## hexagonal ferric selenite (P6$_{3}$/m), (10-11)-oriented surface, terminated by O over Se, from the bulk band edges
r2SCAN+U results
ionization energy: 7.1 eV

## Pr$_{2}$AuP$_{3}$ (#62), (001) facet, terminated by Pr over 2 P
DFT-r2SCAN results
work function: 3.0 eV

## orthorhombic SnCdCu$_{2}$Se$_{2}$S$_{2}$ (Fmm2), substitutional Mg impurity at the Cu site
DFT-HSE06 results
transition level above valence band (+1/0): 0.86 eV
transition level below conduction band (+1/0): 0.00 eV

## orthorhombic Cd$_{2}$MgS$_{3}$ (Imm2), Cd antisite on the S site, site 2b at 0 0.5 0.27
r2SCAN with HSE06 band edges results
transition level above valence band (+3/+2): 0.26 eV
transition level below conduction band (+3/+2): 2.52 eV

## triclinic Ta$_{2}$Li$_{8}$O$_{9}$ (P-1), substitutional Dy impurity at the Li site, site 2i at 0.29 0.63 0.05, in the growth that favours it most
r2SCAN with HSE06 band edges results
remark: further charges may be stable
formation energy with Fermi level at valence band top (charge +2): -6.60 eV
formation energy with Fermi level at valence band top (charge +1): -1.87 eV
formation energy with Fermi level at valence band top (charge 0): 3.18 eV

## tetragonal InCd$_{2}$AgS$_{4}$ (I-42m), (101)-oriented surface, terminated by half a layer of Ag over S, from the bulk band edges
DFT-HSE06 results
ionization energy: 6.5 eV

## hexagonal gallium nitride (P6$_{3}$mc), diffusion of interstitial As, wurtzite, triply positive
DFT-r2SCAN results
migration barrier (within the (0 0 1) plane): 0.97 eV
upper bound on the migration barrier (in all three dimensions): 1.45 eV

## θ-CuGa2 (P4/mmm), (100) surface, ending in half a plane of Ga over Cu
DFT-r2SCAN results
tensile surface stress averaged over directions: 1.0 N/m

## 1T-hafnium disulfide (P-3m1)
r2SCAN+rVV10 results
calculated band gap: 1.3 eV
measured: band gap 2.01 eV (CdI2-type layered hexagonal, single crystal, 300 K, optical absorption)

## monoclinic Hf$_{6}$C$_{5}$N (C2/m)
DFT-r2SCAN results
volume: 12 Å³ per atom

## trigonal ordered Mg$_{0.5}$Zn$_{0.5}$S (P3m1), (10-12)-oriented surface, terminated by half a layer of Mg over S, from the bulk band edges
DFT-r2SCAN results
electron affinity: 3.8 eV

## trigonal Cr$_{2}$Al$_{4}$O$_{9}$ (P-3c1), (10-10)-oriented surface, terminated by O over Al$_{2}$O$_{2}$, from the bulk band edges
r2SCAN+U results
electron affinity: 3.4 eV